Computed values

Calculations on Zn₅Hg₂S₇ (space group I-4m2, tetragonal) with DFT-HSE06 yield a cell volume per atom of 22 Å³/atom.

Calculations on MoGe2 (space group P6222) (+1.5% biaxial strain in the (0001) plane) with r²SCAN+D3(BJ)-ATM yield a cell volume per atom of 15 Å³/atom. Experimentally, unstrained MoGe2 (Pnma) has a volume of 15.65 Å³/atom (diffraction).

Calculations on NbTa₂HfC₃ (space group R3m, rhombohedral) with DFT-r2SCAN yield a cell volume per atom of 13 Å³/atom.

Calculations on Ni₂Co₃Rh (space group Amm2, orthorhombic) (-1.2% biaxial strain parallel to (001)) with MACE-MPA-0 (machine-learned potential) yield a cell volume per atom of 11 Å³/atom.

Calculations on V6Cr2Mo3In (space group Immm) (at 3 GPa) with CHGNet 0.3.0 (machine-learned potential) yield a cell volume per atom of 14 Å³/atom.

With HSE06+D3(BJ), we obtain for WMo2TiSe8 (space group P3m1) (+2.4% uniaxial strain along [11-20]) a cell volume per atom of 20 Å³/atom.

With DFT-r2SCAN, we obtain for TlLi₂AsS₄ (space group I-42m, tetragonal) (+1.5% biaxial strain parallel to (100)) a cell volume per atom of 23 Å³/atom.

Calculations on CuNa₅N₂ (space group I4/mmm, tetragonal) (uniaxial [001] strain of +0.5%) with DFT-r2SCAN yield a cell volume per atom of 23 Å³/atom.

With MACE-MPA-0+D3(BJ) (machine-learned potential), we obtain for Si4H11NO2Te (space group Pmn21) (remark: doubtful: it relaxed to a cell whose proportions differ from the given one's by over 8%) a cell volume per atom of 14 Å³/atom.

Calculations on Li8Ba2Bi3Sb (space group Pm) with DFT-PBEsol yield a cell volume per atom of 25 Å³/atom.

Calculations on CdAu₂GeS₄ (space group Amm2, orthorhombic) with DFT-PBEsol yield a cell volume per atom of 22 Å³/atom.

Calculations on Al₂TeS (space group P4/mmm, tetragonal) with MACE-MPA-0 (machine-learned potential) yield a cell volume per atom of 22 Å³/atom.